Within DFT (PBEsol), a sheet of BiCl3 (remark: without LO-TO splitting) is found to have an ω_max(Γ) of 250 cm^-1.
Within PET-OMat-S (machine-learned potential), In6Pd3Cu2Co (P2/m) (remark: without LO-TO splitting) is found to have an ω_max(Γ) of 232 cm^-1.
A sheet of WS2 (+2% biaxial strain in its plane) was studied in DFT (PBEsol) (remark: without LO-TO splitting), where its ω_max(Γ) equals 428 cm^-1.
Sn6Ge3Si (R3m) was studied in MACE-MPA-0 (machine-learned potential) (remark: without LO-TO splitting), where its ω_max(Γ) equals 284 cm^-1.
VHf (P-6m2) was studied in MACE-MPA-0 (machine-learned potential) (remark: without LO-TO splitting), where its ω_max(Γ) equals 96 cm^-1.
Co2Li9Ca (P6/mmm) was studied in PET-OMat-S (machine-learned potential) (remark: without LO-TO splitting), where its ω_max(Γ) equals 392 cm^-1.
Within PET-OMat-S (machine-learned potential), NiNbGe2Si2 (C2) (remark: without LO-TO splitting) is found to have an ω_max(Γ) of 347 cm^-1.
Within GFN1-xTB (tight binding), 4H-Ge (P6_3/mmc) ((0001)-plane biaxial strain: -4.5%, cell clamped out of plane) (remark: without LO-TO splitting) is found to have an ω_max(Γ) of 276 cm^-1. In the lab, unstrained Ge (diamond type, Fd-3m) shows a highest zone-centre phonon of 301 cm⁻¹ (Raman scattering).
Within DFT (PBEsol), cadmoselite (CdSe) (+2% strain along [0001], no Poisson relaxation) (remark: without LO-TO splitting) is found to have an ω_max(Γ) of 177 cm^-1.
Nb3Si5C4Ge4 (Pm) was studied in PET-OMat-S (machine-learned potential) (remark: without LO-TO splitting), where its ω_max(Γ) equals 878 cm^-1.
Within SevenNet-0 (machine-learned potential), HfZrSi4 (C2/m) (remark: without LO-TO splitting) is found to have an ω_max(Γ) of 404 cm^-1.
GaMoTa2 (Fm-3m) was studied in PET-MAD-S 1.6 (machine-learned potential) (remark: without LO-TO splitting), where its ω_max(Γ) equals 203 cm^-1.
Within PET-OMat-S (machine-learned potential), HgMgO2 (P3m1) (remark: without LO-TO splitting) is found to have an ω_max(Γ) of 566 cm^-1.
Within SevenNet-l3i5 (machine-learned potential), Ba2SrNb3O9 (P-3m1) (remark: without LO-TO splitting) is found to have an ω_max(Γ) of 581 cm^-1.
Within DFT (PBE), In2ScLuN4 (Cm) (remark: without LO-TO splitting) is found to have an ω_max(Γ) of 559 cm^-1.
MgZn3O4 (I-42m) (+3% biaxial strain in the (100) plane, other dimensions held) was studied in PET-OMat-S+D3(BJ) (machine-learned potential) (remark: without LO-TO splitting), where its ω_max(Γ) equals 490 cm^-1.
Within PET-OMat-S+D3(BJ) (machine-learned potential), Bi5SbSe2Te7 (P3m1) (remark: without LO-TO splitting) is found to have an ω_max(Γ) of 165 cm^-1.
Within DFT (PBE), NaAu2ClBr2 (P3m1) (remark: without LO-TO splitting) is found to have an ω_max(Γ) of 152 cm^-1.
IrPtCu (P3m1) was studied in PET-OMat-S (machine-learned potential) (remark: without LO-TO splitting), where its ω_max(Γ) equals 234 cm^-1.
Within DFT (PBEsol), LaSO (Cmce) (remark: without LO-TO splitting) is found to have an ω_max(Γ) of 502 cm^-1. Experiment gives LaSO (Cmce) a highest zone-centre phonon of 498 cm⁻¹ (powder, Raman).
Within DFT (PBEsol), AcI3 (P6_3/m) (remark: without LO-TO splitting) is found to have an ω_max(Γ) of 111 cm^-1.
BPS4 (I222) was studied in PBEsol+D3 (remark: without LO-TO splitting), where its ω_max(Γ) equals 742 cm^-1.
YLuAl2O6 (P21/c) was studied in SevenNet-l3i5 (machine-learned potential) (remark: without LO-TO splitting), where its ω_max(Γ) equals 819 cm^-1.
HfNbO4 (R-3m) was studied in MACE-MPA-0 (machine-learned potential) (remark: without LO-TO splitting), where its ω_max(Γ) equals 532 cm^-1.